Computed values

| Formula | Symmetry | System | measured | Theory | Remark | Average volume per atom [A^3/atom] |
|---|---|---|---|---|---|---|
| monoclinic Ni₅Zr | C2/m | - | - | PET-OMat-S (machine-learned potential) | - | 12.3 |
| tetragonal Zn₃FeLu₄ | P4/mmm | - | - | DFT-HSE06 | - | 20.5 |
| tetragonal Lu₄SiSe₃ | I4/mmm | - | - | DFT-PBEsol | - | 21.7 |
| cubic SnIn₄S₄ | Pa-3 | - | - | DFT (LDA) | - | 25.4 |
| tetragonal ordered Mg₀.₂₅Cd₀.₇₅Te | P-4m2 | - | - | DFT-PBEsol | - | 34.0 |
| paratellurite (tellurium dioxide) | - | -1% uniaxial strain parallel to [001] | unstrained TeO2 (P41212): volume = 14.70 Å³/atom (diffraction) | DFT (LDA) | - | 13.7 |
| MnAgIn2Te4 | I-42m | - | - | PET-OMat-S (machine-learned potential) | - | 35.2 |
| VCu3 | Pm-3m | - | - | WC | - | 12.3 |
| tetragonal PdFeAs | P4/nmm | - | - | rVV10 | - | 14.6 |
| tetragonal Fe₃YBa₂O₈ | P4/mmm | (100) biaxial strain, ε = -2.25% | - | DFT-PBEsol | doubtful | 11.7 |
| AgHgPS4 | I-4 | - | - | DFT-r2SCAN | - | 24.5 |
| orthorhombic AgNpCsS₃ | Cmcm | - | volume = 26.86 Å³/atom (100 K, diffraction) | DFT-PBEsol | - | 26.1 |
| rhombohedral Ga₂Ru₃Mo₃ | R3m | - | - | PET-MAD-S 1.6 (machine-learned potential) | - | 14.5 |
| monoclinic Bi₂In₃Cu₂ | C2/m | - | - | PET-MAD-S 1.6 (machine-learned potential) | - | 23.3 |
| hexagonal AuNaS | P6₃/mmc | - | - | PET-MAD-S 1.6 (machine-learned potential) | - | 20.7 |
| tetragonal InAg₈ | I4/mmm | - | - | DFT-PBEsol | - | 17.1 |